First-principles data

We ran r²SCAN+rVV10 on Zr at the vanadium position in CV2 (space group P-3m1) (1 of 18 replaced) and found that its substitution energy is 1.0 eV. When Ti substituting for Co in fluorite-type CoSi2 (space group Fm-3m) (1 in 8) is calculated with HSE06 hybrid DFT, the substitution energy is 1.2 eV. We ran DFT (PBEsol) on Al2Ga4N3AsP2 (space group R3) and found that its volume is 16 Å^3/atom. When the (010) surface of ScZrGa4 (space group Imm2) (9.8 Å film) is calculated with HSE12 (remark: doubtful: it includes the strain energy of another functional's geometry), the surface formation energy is 1.7 J m⁻². We ran r2SCAN meta-GGA on Y substituting for Cd in ilmenite CdSnO3 (space group R-3) (1 in 8) and found that its unit-cell parameter a is 5.501 Å, its c is 15.10 Å, its ⟨dNN⟩ (dopant site, 6-fold coordination) is 2.299 Å and its change in cell volume per atom is 1.409 %. We ran HSE06 hybrid DFT on a neutral In vacancy defect (next to 4 In and 1 Te) in Bi2In5Te (space group Fmm2) (vs. pure elements, 32 atoms/cell) (remark: doubtful: it includes the strain energy of another functional's geometry) and found that its formation energy E_f is 0.3 eV. We ran DFT (PBEsol) on AuAg2Pd5 (space group Cmmm) and found that its bulk modulus B0 is 177 GPa. We ran OFR2 on BaCu2Si (space group Pmmn) (remark: doubtful: it includes the strain energy of another functional's geometry) and found that its ΔEf is -0.3 eV atom⁻¹. As measured, the (001) surface of TiO2 (P42/mnm) has an ionisation energy of 7.36 eV (single crystal, (001) face, photoelectron spectroscopy). We ran DFT (PBEsol) on the (0 0 1) surface of rutile TiO2 (thickness t = 5.9 Å) and found that its ionization potential is 6.9 eV. We ran HSE06 hybrid DFT on the (10-10) surface of AlPtHf (space group P-62m) (thickness t = 18.4 Å) and found that its vacuum work function is 4.1 eV. When Si at the Ga position in Ga2TaSr3O9 (space group P-3m1) (1 of 4 replaced) is calculated with r2SCAN meta-GGA, the substitution energy is -4.3 eV. We ran PBEsol+D3 on the (10-11) surface of hexagonal La2O3 (space group P-3m1) (8.9 Å film) and found that its surface formation energy is 1.6 J m⁻². We ran PET-OMat-S (machine-learned potential) on Sn6AuPd8 (space group R-3) and found that its volume is 20 Å^3/atom. We ran r²SCAN+SOC on a neutral Mo vacancy defect (site 2 of 2) in Ir5Mo4Mg (space group P4/mmm) (vs. pure elements, 40 atoms/cell) (remark: doubtful: it includes the strain energy of another functional's geometry) and found that its formation energy E_f is 3.0 eV. Experiment gives TaNO (P21/c) a band gap of 2.5 eV (approximate value). We ran vdW-DF3-opt2 on baddeleyite-type TaNO and found that its calculated largest gap near EF is 1.921 eV and its calculated energy gap between occupied and unoccupied states is 1.921 eV. We ran MS1 on Rb2PdO2 (space group Cmc21) (remark: doubtful: it includes the strain energy of another functional's geometry) and found that its ΔEf is -1.1 eV atom⁻¹.